Q: What does HSE06@PBE give for nitratine (nitrate of soda) [R-3c]?
A: The calculated energy band gap is 5.2 eV.

Q: What does PBEsol give for CsCl-type AgY?
A: The bulk modulus K is 76 GPa.
In the lab, it shows a bulk modulus of 70.1 GPa (single crystal, from measured single-crystal elastic constants).

Task: estimate the PBEsol result for CsCl-type ruthenium monoaluminide (uniaxial strain ∥ [110]: +1.6%, transverse dimensions constant).
Answer: average nearest-neighbor distance ⟨dNN⟩ 2.577 angstrom, distance from aluminum to the closest atom in its first coordination shell 2.577 angstrom and longest Al bond length in the first coordination shell 2.605 angstrom

Task: estimate the r²SCAN result for rhombohedral germanium(II) telluride (+1.5% equibiaxial strain in (0001)).
Answer: cell parameter a 4.250 angstrom, unit-cell edge length c 10.85 angstrom, ρ_calc 5.880 g/cm³, average nearest-neighbor distance ⟨dNN⟩ 2.838 angstrom, distance from germanium to the closest atom in its first coordination shell 2.838 angstrom and longest Ge bond length in the first coordination shell 3.289 angstrom
Experimentally, unstrained GeTe (R3m) has a = 4.16, c = 10.677 Å (powder XRD) and a density of 6.14 g/cm³.

Q: What does B3LYP give for half-Heusler lithium zinc phosphide?
A: The calculated smallest valence-to-conduction band gap at the same k-point is 2.908 eV.

Task: estimate the PBEsol result for InAl2As3 [I-4m2] (on the lattice of GaAl2As3).
Answer: average nearest-neighbor distance ⟨dNN⟩ 2.439 angstrom and average distance from the In site to its 4 nearest neighbors 2.553 angstrom

Q: What does HSE06@PBE give for AlBP2 [R3m]?
A: The calculated energy band gap is 1.2 eV.

Task: estimate the PBEsol result for Ag2Sn [R-3m].
Answer: basal-plane ρe-ph at room temperature 7.957 μΩ cm, phonon-limited resistivity along the c axis at room temperature 10.30 μΩ cm, electron-phonon interaction constant lambda 0.470 and electron MFP at room temperature 12.21 nm

Task: estimate the PBEsol result for GeLi2N2 [I4/mmm].
Answer: C44 -0.29 GPa

Task: estimate the PBEsol result for BeMg [Pmma].
Answer: ρ_calc 1.891 g/cm³, average nearest-neighbor distance ⟨dNN⟩ 2.533 angstrom, mean Be–neighbor distance (12 nearest neighbors) 2.726 angstrom and mean Mg–neighbor distance (12 nearest neighbors) 2.783 angstrom

Task: estimate the PBEsol result for Zn2AuGe [F-43m].
Answer: density of states N(E) averaged over approximately EF ± 0.2 eV 0.462 states/eV per atom and Fermi-surface average of vF 9.659 10⁵ m/s

Q: What does PBEsol give for rutile iridium(IV) oxide (under 12 GPa pressure)?
A: The cell parameter a is 4.414 angstrom, the unit-cell edge length c is 3.146 angstrom, the ρ_calc is 12.15 g/cm³, the average nearest-neighbor distance ⟨dNN⟩ is 1.932 angstrom, the distance from oxygen to the closest atom in its first coordination shell is 1.932 angstrom and the longest O bond length in the first coordination shell is 1.972 angstrom.
In the lab, IrO2 (P42/mnm) at ambient pressure shows a density of 11.7 g/cm³. In the lab, IrO2 (rutile, P42/mnm) at ambient pressure shows a = 4.49, c = 3.14 Å.

Task: estimate the PBE result for AlBN2 [P-4m2].
Answer: me* 0.42 mₑ

Q: What does PBE+D3(BJ) give for cristobalite-type boron arsenate [I-4] (+1.5% equibiaxial strain in (001))?
A: The elastic strain energy is 0.791 meV atom⁻¹ and the mean in-plane stress (negative in compression) is 0.955 GPa.

Q: What does LDA give for Nowotny–Juza lithium zinc nitride (-1.5% equibiaxial strain in (111))?
A: The calculated energy band gap is 1.0 eV.
Measurements on unstrained LiZnN (F-43m) find a band gap of 1.98 eV (photoacoustic spectroscopy).

Task: estimate the PBE result for rocksalt yttrium monosulphide (under 1 GPa pressure).
Answer: volume 21 Å³ per atom
Experiment gives YS (Fm-3m) at ambient pressure a volume of 20.65 Å³/atom (diffraction).